Heusler Co2TiSn (Fm-3m) was studied in rev-vdW-DF2, where its spin moment of Co equals 1.04 μB and its spin moment of Ti equals 0.02 μB. Experiment gives Co2TiSn (Fm-3m) an ordered moment of 1.03 μB (for Co, Moment per Co).